crystal  symmetry  system  theory  remark  theoretical direct gap Eg,dir [eV]  measured
(010) SnGe2Te3 surface  Cm  film thickness 6.4 Å  HSE03  -  0.781  -
4H-SiC  P6_3mc  -  vdW-DF-cx  -  3.299  SiC (3C, F-43m): smallest direct gap 6.0 eV (298 K)
MgSiAs2  Pna2_1  -  GGA-PBE  -  1.491  MgSiAs2 (I-42d): optical gap 1.83 eV (at an unstated temperature)
aurivilliusite (Hg2OI)  -  two-dimensional structure, 1-layer-thick film  PBE+D3(BJ)  doubtful: the cell's symmetry or starting geometry may have kept it from a lower structure  1.611  -